First-principles data

Calculations on the (10-10) surface of TaN (space group P63/mmc) (7.5 Å film) with DFT (PBEsol) yield a work function of 4.43 eV. When TaN (phase not stated) is measured, the work function is 4.3 eV (film, approximate, gate metal).
With DFT (r2SCAN), we obtain for the (110) facet of α-Ca (5.9 Å film) a theoretical band gap of 0.00 eV. Experiment gives bulk Ca (fcc, Fm-3m) a band gap of 0 eV (a metal, no gap).
Calculations on Al8C3Si3 (space group Cm) with DFT (PBE) yield a theoretical band gap of 0.00 eV.
Calculations on the (100) facet of SnSi3 (space group Pmma) (5.9 Å film, hydrogen-capped) with DFT (r2SCAN) yield a theoretical band gap of 1.47 eV.
With revPBE, we obtain for the (11-20) facet of MgHgS2 (space group R3m) (8.3 Å film) a theoretical band gap of 1.77 eV.
Calculations on In substituting for Si (site 5 of 5) in PbGeSi14 (space group P-42m) (1 in 28) with DFT (PBEsol) (remark: doubtful) yield a net spin moment of the cell of 0.003 μB and a largest spin moment on one atom of 0.000 μB.
Calculations on P incorporated on the C sublattice (PC) in Nb2C (space group Pnma) (1 in 8) with DFT (r2SCAN) yield a lattice constant a of 11.10 Å, a lattice constant b of 3.133 Å, a lattice constant c of 4.999 Å, a mean distance from the doped site to its 6 nearest neighbours of 2.353 Å and a change in volume per atom of 3.011 %.
With DFT (r2SCAN), we obtain for a neutral Al antisite on the Hf site (AlHf) in HfAl3 (space group C2/m) (32-atom cell) a mean outward shift of the defect site's first shell of neighbours of -0.024 Å and a largest shift of a host atom of 0.071 Å.
With PBE+D3(BJ), we obtain for P incorporated on the C sublattice (PC) in Pb2CSe2 (space group I-4m2) (1 in 5) a substitution energy of -2.41 eV.
With PBE+D3(BJ), we obtain for a two-dimensional structure of TiPtSTe3 (space group Pm) (1 layer) a cleavage energy of 0.57 J/m².
With HSE06@PBE, we obtain for Ba2ZnTeO6 (space group Fm-3m) a theoretical band gap of 2.53 eV. As measured, Ba2ZnTeO6 (12-layer polytype, R-3m) has a band gap of 3.52 eV (powder, UV-visible absorption).
Calculations on Si3Ge2Sn (space group P3m1) with SevenNet-l3i5 (machine-learned potential) yield a bulk modulus of 67 GPa.
With DFT (r2SCAN), we obtain for MgCdSi2As4 (space group I-4) a density of 4.324 g/cm³, a mean distance to the nearest neighbour of 2.430 Å, a lattice constant a of 5.912 Å, a lattice constant c of 10.83 Å, a mean distance from Cd to its 4 nearest neighbours of 2.656 Å and a mean distance from Mg to its 4 nearest neighbours of 2.607 Å.
Calculations on Cl incorporated on the O sublattice (ClO) (site 4 of 4) in Mg7ZnO8 (space group P2/m) (12.5% Cl) with rSCAN yield a theoretical widest gap near the Fermi level of 1.012 eV and a theoretical gap between filled and empty levels of 0.000 eV.
Calculations on the (100) surface of TaMoN (space group P4/nmm) (6.1 Å film) with vdW-DF2 yield a surface energy of 2.79 J/m².
Calculations on a two-dimensional structure of GeSb2Se4 with vdW-DF-cx (remark: doubtful) yield an electron affinity of 5.68 eV.